Computed values

Calculations on Ge3Si3N8 (space group Pm) with DFT-PBE yield a cell length a of 7.872 Å, a cell length b of 3.017 Å, a c of 7.901 Å and a lattice angle β of the conventional cell of 119.7 °.
Calculations on CoAuTl2Al2 (space group R-3m) with DFT-PBE yield a cell length a of 4.219 Å, a c of 25.30 Å, a density of 9.179 g/cm³, an average nearest-neighbor distance ⟨d_NN⟩ of 2.599 Å and a closest atom–atom distance of 2.479 Å.
Calculations on Cd substituting for In in InAl2P2As (space group Imm2) (1 in 5) with DFT-PBEsol yield a cell length a of 3.923 Å, a cell length b of 12.07 Å, a c of 5.740 Å, an average nearest-neighbor distance at the 4-coordinate dopant site of 2.573 Å and a volumetric strain based on volume per atom of -0.349 %.
With DFT-PBE, we obtain for luzonite-type InGa3As4 a cell length a of 5.874 Å.
Calculations on ZnSiN2 (space group P3m1) (+1.2% biaxial strain in the (0001) plane, indexed on the ordered cell) with DFT-PBE yield a cell length a of 3.109 Å and a c of 5.245 Å.
With DFT-PBEsol, we obtain for an oxygen-for-phosphorus substitution (OP) in NbP (space group P63/mmc) (25% O substitution) a cell length a of 3.168 Å, a c of 6.567 Å, an average nearest-neighbor distance at the 6-coordinate dopant site of 2.353 Å and a volumetric strain based on volume per atom of -8.002 %.
With DFT-PBEsol, we obtain for Nb4C3Si MAX phase a cell length a of 3.151 Å and a c of 22.88 Å.
With DFT-PBE, we obtain for lautite (CuAsS) (space group Pnma) a cell length a of 11.43 Å, a cell length b of 3.830 Å and a c of 5.474 Å. In the lab, it shows a = 11.356, b = 3.754, c = 5.453 Å (diffraction, on the paper's own axes).
With PBE+D3(BJ), we obtain for an aluminum-for-indium substitution (AlIn) (site 3 of 3) in In3GaS4 (space group P3m1) (1 in every 12 substituted) a cell length a of 3.777 Å, a c of 16.02 Å, an average nearest-neighbor distance at the 4-coordinate dopant site of 2.399 Å and a volumetric strain based on volume per atom of -1.268 %.
Calculations on a zinc-for-gallium substitution (ZnGa) in GaAlN2 (space group Pmn21) (1 in every 8 substituted) with DFT-PBEsol yield a cell length a of 3.134 Å, a cell length b of 5.469 Å, a c of 5.112 Å, an average nearest-neighbor distance at the 4-coordinate dopant site of 2.003 Å and a volumetric strain based on volume per atom of 0.200 %.
Calculations on NbTi3Si4 (space group Pmmm) with DFT-PBE yield a cell length a of 3.590 Å, a cell length b of 4.388 Å and a c of 7.591 Å.
Calculations on an oxygen-for-nitrogen substitution (ON) in TaNbCN (space group P3m1) (1 in every 9 substituted) with DFT-PBEsol yield a cell length a of 2.976 Å, a c of 5.715 Å, an average nearest-neighbor distance at the 6-coordinate dopant site of 2.269 Å and a volumetric strain based on volume per atom of 0.057 %.